Within SevenNet-0 (machine-learned potential), As2Bi3Ga2In3 (R3m, No. 160) is found to have a compression modulus of 35 GPa.
Within PBEsol, C4MoSi2W (P3m1, No. 156) (remark: without LO-TO splitting) is found to have a top zone-centre optical mode of 817 cm⁻¹.
gamma-InSe (R3m) was studied in HSE06+D3(BJ), where its calculated band gap equals 1.2 eV. In the lab, it shows a band gap of 1.35 eV (at an unstated temperature, from exciton peaks in transmission).
Within vdW-DF-C09, P2SrZn2 (P-3m1, No. 164) (at 12 GPa) is found to have a directionally averaged hole effective mass (harmonic mean) of 0.205 m_e.
zinc blende mercury telluride (+2% uniaxial strain along [111]) was studied in PBEsol, where its lowest ω_opt(Γ) (< 0 if imaginary) equals 105.3 cm⁻¹.
Within r²SCAN, Mg2Rh (I4/mcm, No. 140) is found to have a density of states within about 0.2 eV of the Fermi energy of 0.332 states/eV per atom, a direction-averaged Drude plasma frequency of 5.875 eV, a Drude plasma frequency for light polarized in the basal plane of 6.375 eV, a c-axis Drude plasma frequency of 4.719 eV, a mean ρ_0 × λ over crystal directions of 12.02 10⁻¹⁶ Ω m² and a product of resistivity and electron mean free path in the ab plane of 10.29 10⁻¹⁶ Ω m².
Within PET-OMAD-S (machine-learned potential), As2Cu3Y (P-3m1, No. 164) (on the lattice of YCu3P2) (remark: without LO-TO splitting) is found to have a top zone-centre optical mode of 267 cm⁻¹.
Hf2O6PbSr (Imm2, No. 44) was studied in LDA, where its directionally averaged hole effective mass (harmonic mean) equals 1.661 m_e.
AsNbS (Immm, No. 71) was studied in optB88-vdW (remark: without LO-TO splitting), where its top zone-centre optical mode equals 307 cm⁻¹.
GaIn2N5Y2 (R-3m, No. 166) (-2.25% biaxial strain in the (10-10) plane) was studied in HSE06 (remark: without LO-TO splitting), where its top zone-centre optical mode equals 637 cm⁻¹.
Within r²SCAN, GeS2 (P3121) (-1.5% biaxial strain in the (0001) plane) is found to have a strain energy of 2.259 meV per atom and an average in-plane normal stress (+ tensile, − compressive) of -1.068 GPa.
RhBr3 (C2/m) (at 1 GPa) was studied in r²SCAN+D3(BJ), where its calculated minimum direct band gap equals 1.506 eV.
Within PBEsol, BrCa2ClO2Zn (I4mm, No. 107) (remark: doubtful) is found to have an average electron effective mass of 0.35 m_e.
Within HSE06, LaAuO (P4/nmm) (remark: without LO-TO splitting) is found to have a top zone-centre optical mode of 445 cm⁻¹.
Within r²SCAN, paramontroseite vanadium dioxide (+5.4% shear strain between [001] and [100]) is found to have an average nearest-neighbor distance of 1.845 Å, a distance from oxygen to the closest atom in its first coordination shell of 1.830 Å and a longest center-to-vertex distance in the O coordination polyhedron of 2.126 Å.
AsBrCa3Cl2 (P4/mmm, No. 123) was studied in r²SCAN (remark: doubtful), where its birefringence Δn (n_e − n_o) equals -0.045.